DFT results

Sn5Ge3Si2 (Cm) was studied in r²SCAN (remark: doubtful: the gap is so narrow that the bands may be crossed or inverted), where its calculated electronic band gap equals 0.14 eV. Within GW (G0W0 from r2SCAN), MgZn3Te4 (P-4m2) is found to have a calculated electronic band gap of 2.65 eV. As measured, MgZn3Te4 (alloy, F-43m) has a band gap of 2.4 eV (UV-vis-NIR transmittance). CsRb₂At₃ (No. 164) (+1% biaxial strain parallel to (0001), zero out-of-plane strain) was studied in LDA (VWN), where its calculated electronic band gap equals 2.73 eV. TiNiGe (No. 189) was studied in LDA (VWN), where its calculated electronic band gap equals 0.00 eV. Within PBE0, Ta₂O₅ (No. 59) is found to have a calculated electronic band gap of 4.52 eV. Measurements on Ta2O5 (phase not stated) find a band gap of 4.0 eV (n-type). Within WC, In₂Al₂NP₃ (No. 25) (remark: doubtful: the gap is so narrow that the bands may be crossed or inverted) is found to have a calculated electronic band gap of 0.13 eV. Mg₂AgInSe₄ (No. 121) was studied in r2SCAN0, where its calculated electronic band gap equals 3.11 eV. Within PBEsol+SOC, MnSi4 (Im-3m) is found to have a calculated electronic band gap of 0.00 eV. Sc₂S₂Te (No. 71) (+4.5% biaxial strain parallel to (100), zero out-of-plane strain) was studied in M08-HX, where its calculated electronic band gap equals 3.95 eV. MoN2 (P-6m2) (+0.75% biaxial strain in the (0001) plane) was studied in M11, where its calculated electronic band gap equals 5.06 eV. Within GGA-PBEsol, LaNaOSe (No. 129) is found to have a calculated electronic band gap of 2.72 eV. Within SOGGA, Zn3Al (Imm2) (remark: doubtful: it relaxed to a cell whose proportions differ from the given one's by over 8%) is found to have a calculated electronic band gap of 0.00 eV. Within HSE, Hf3TaC2N2 (Cmmm) is found to have a calculated electronic band gap of 0.00 eV. NbHfS₄ (No. 187) was studied in rVV10, where its calculated electronic band gap equals 0.00 eV. ScGaAl2N4 (P2/m) was studied in DD-r2SCANH, where its calculated electronic band gap equals 3.19 eV. Pb₄AsSbBr₂ (No. 10) was studied in r²SCAN, where its calculated electronic band gap equals 0.00 eV.